* wurtzite GaAs: DFT-PBEsol calculated bandgap 0.4 eV; vs measured: GaAs (phase not stated): band gap = 1.43 eV (low-temperature grown)
* monoclinic PtNi7Ge2Si6 (#6), biaxially strained by +1.2% in the (010) plane: RPBE near-Fermi-level density of states (DOS, window half-width ≈ 0.4 eV) 0.302 states/eV per atom
* rhombohedral LiInTe2 (#160): PET-OMat-S (machine-learned potential) V/N 34 Å³/atom
* orthorhombic Y3TaO7 (#65): DFT-PBE E_f -3.4 eV per atom
* FeCl2 (Fm-3m): r2SCAN+rVV10 (remark: not the ground state) net magnetization 1.3 μ_B/atom; vs measured: FeCl2 (R-3m): saturation moment per atom = 1.467 μB (single crystal, in a saturating field, 4.2 K, saturation magnetisation above the metamagnetic transition)
* tetragonal La2CuAl (#123), uniaxially strained by -1.5% along [001]: vdW-DF-cx near-Fermi-level density of states (DOS, window half-width ≈ 0.2 eV) 0.884 states/eV per atom, mean carrier speed at the Fermi energy 3.203 10⁵ m/s, total energy per atom referenced to zero strain 0.824 meV atom⁻¹, σ (uniaxial, tension positive) -0.633 GPa
* rhombohedral Na2TiMoO6 (#146), biaxially strained by -3% in the (0001) plane: DFT-PBEsol total energy per atom referenced to zero strain 17.94 meV atom⁻¹, half-trace of the in-plane stress tensor (compression negative) -8.652 GPa
* RuPdNiSi6 (P3m1): MACE-MPA-0 (machine-learned potential) elastic stiffness c44 28.69 GPa
* monoclinic Fe4PtNi3 (#12), biaxially strained by +2% in the (001) plane: EAM (force field) V/N 12 Å³/atom
* wurtzite SiGe (P63mc), -0.8% biaxial strain in the (0001) plane: PET-OMat-S (machine-learned potential) V/N 22 Å³/atom
* rhombohedral MoSn3S8 (#166): DFT-PBEsol volumetric mass density 4.327 g/cm³, mean nearest-neighbour (NN) spacing 2.485 Å, a-axis lattice constant 7.339 Å, c-axis lattice parameter 17.49 Å, avg. NN distance at the Mo site (6 neighbors) 2.410 Å
* ZrS3 (P21/m), on the lattice of ZrSe3: r2SCAN+D3(BJ) calculated minimum direct band gap 1.663 eV; vs measured: unstrained ZrS3 (ZrSe3 type, P21/m): smallest direct gap = 2.57 eV (single crystal, E perpendicular to b, optical absorption)
* trigonal NiCuSn (#156): WC near-Fermi-level density of states (DOS, window half-width ≈ 0.2 eV) 0.559 states/eV per atom
* hexagonal LuAuGe (#186): DFT-PBEsol V/N 20 Å³/atom; vs measured: volume = 19.68 Å³/atom (diffraction)
* SrCeO3 (P3m1): DFT-PBE E_f -3.1 eV per atom; vs measured: SrCeO3 (Pnma): formation enthalpy = -1687 kJ/mol (298.15 K, solution calorimetry in HCl + KI)
* tetragonal Na2NiCl4 (#141), opposite spins on successive (001) layers: DFT-r2SCAN (remark: doubtful) near-Fermi-level density of states (DOS, window half-width ≈ 0.4 eV) 0.401 states/eV per atom
* 6H-Ba3Cr2MoO9: PBE+U V/N 14 Å³/atom
* o-HfO2 (#29), uniaxially strained by +2% along [100]: DFT-PBE hole eff. mass (directional harmonic avg.) 2.071 m0, total energy per atom referenced to zero strain 3.573 meV atom⁻¹, σ (uniaxial, tension positive) 5.110 GPa
* Eu3STe2 (P-3m1): SevenNet-l3i5 (machine-learned potential) K_0 30 GPa
* HfCl3 (P63/mcm), at 0.5 GPa: r2SCAN+D3(BJ) calculated bandgap 0.0 eV
* monoclinic FeZnPBr (#6): DFT-PBE E_f -0.1 eV per atom
* rhombohedral InGaAsCl (#160): PBE0@PBE calculated bandgap 2.2 eV
* NbW2Mo (Cmm2), -2% biaxial strain in the (010) plane: PET-MAD-S 1.6 (machine-learned potential) V/N 16 Å³/atom
* hexagonal AgNaBeF4 (#173): MS2 (remark: doubtful: it includes the strain energy of another functional's geometry) E_f -2.4 eV per atom
* WS2, two-dimensional crystal: HSEsol calculated minimum direct band gap 2.381 eV
* tetragonal MoAl2 (#141), biaxially strained by +2% in the (001) plane: DFT-PBE near-Fermi-level density of states (DOS, window half-width ≈ 0.4 eV) 0.801 states/eV per atom, total energy per atom referenced to zero strain 6.276 meV atom⁻¹, half-trace of the in-plane stress tensor (compression negative) 3.380 GPa
* CrNbN2 (P4/mmm): DFT-PBEsol net magnetization 0.6 μ_B/atom
* rhombohedral LiCuCl2 (#166), 3 GPa: PW91 hole eff. mass (directional harmonic avg.) 1.738 m0
* HfTiVN3 (P-3m1), P-3m1 order with 0% unlike pairs: PET-MAD-S 1.6 (machine-learned potential) V/N 10 Å³/atom
* hexagonal InTe (#187): PBE+D3(BJ) a-axis lattice constant 4.324 Å, c-axis lattice parameter 17.39 Å, volumetric mass density 5.719 g/cm³, mean nearest-neighbour (NN) spacing 2.825 Å, minimum nearest-neighbour distance for In 2.789 Å; vs measured: InTe (tetragonal, I4/mcm): density = 6.29 g/cm³
* TiWO5 (Pmn21), +4.5% shear strain between [010] and [001]: MACE-MPA-0 (machine-learned potential) total energy per atom referenced to zero strain 4.762 meV atom⁻¹, shear stress 2.472 GPa
* cubic MnPd (#221): PW91 near-Fermi-level density of states (DOS, window half-width ≈ 0.4 eV) 0.557 states/eV per atom, largest atomic spin magnetic moment 3.695 μB; vs measured: MnPd (CuAuI type, P4/mmm): ordered moment = 4.4 μB (for Mn, 298 K, neutron diffraction)